DFT results

* potassium thioantimonite [P213, cubic]: r2SCAN+rVV10 bulk modulus 19 GPa
* tetragonal platinum monosulfide: r²SCAN bulk modulus 144 GPa
* Ca9Pb3O2 [P-3m1]: r²SCAN bulk modulus 46 GPa
* Ca(BrO3)2·H2O [P21/c, monoclinic]: r²SCAN bulk modulus 32 GPa
* BiGaTeO6 [P312, trigonal]: GGA-PBEsol bulk modulus 144 GPa
* TbCo4Ga [P6/mmm]: r²SCAN bulk modulus 133 GPa
* GaAlO3 [Pna21, orthorhombic]: r²SCAN bulk modulus 210 GPa
* Mo4Ru [R-3m, rhombohedral]: r²SCAN bulk modulus 277 GPa
* hafnium tin carbide MAX phase: r²SCAN bulk modulus 148 GPa [measured: bulk modulus = 169 GPa (211 MAX phase, hexagonal, powder, 300 K, high-pressure energy-dispersive XRD in DAC)]
* Sc2Ni2Tl [Cmmm, orthorhombic]: r²SCAN bulk modulus 96 GPa
* LaPtBr [P-3m1]: r²SCAN bulk modulus 18 GPa
* SnNbO4 [Cm, monoclinic]: r²SCAN bulk modulus 157 GPa
* BaLaPd2As2 [P-3m1]: r²SCAN bulk modulus 79 GPa
* V3AlC2 [P63/mmc, hexagonal]: r²SCAN bulk modulus 211 GPa
* AgNb2Se4 [Pmc21, orthorhombic]: r2SCAN+rVV10 bulk modulus 62 GPa
* Ba2LaO3 [Immm]: r²SCAN bulk modulus 88 GPa
* L11 NiCu: r²SCAN bulk modulus 194 GPa
* L21 Ru2MnGa: r²SCAN bulk modulus 226 GPa
* Pt13Ag3 [P-6m2, hexagonal]: r²SCAN bulk modulus 232 GPa
* AuI2 [C2/m, monoclinic]: r2SCAN+rVV10 bulk modulus 20 GPa
* CsLaS2 [R-3m]: r²SCAN bulk modulus 39 GPa
* Ca2Pd2In [C2/c]: r²SCAN bulk modulus 64 GPa
* TiSi2-type titanium digermanide: r²SCAN bulk modulus 122 GPa
* YPb3 [Pm-3m]: r2SCAN+rVV10 bulk modulus 58 GPa
* Ta2Ge [I4/mcm, tetragonal]: r²SCAN bulk modulus 215 GPa
* Cu3Ti4O12 [Immm]: r2SCAN+U bulk modulus 225 GPa
* Nb3AlC2 [P63/mmc]: GGA-PBEsol bulk modulus 215 GPa
* KIr4O8 [I4/m, tetragonal]: r²SCAN bulk modulus 150 GPa
* sodium metasilicate [Cmc21, orthorhombic]: r²SCAN bulk modulus 69 GPa
* V8Ni [I4/mmm]: r²SCAN bulk modulus 200 GPa
* Cu8As [I4/mmm, tetragonal]: r²SCAN bulk modulus 150 GPa
* ordered InSb0.25P0.75 [P-43m, cubic]: r2SCAN+rVV10 bulk modulus 63 GPa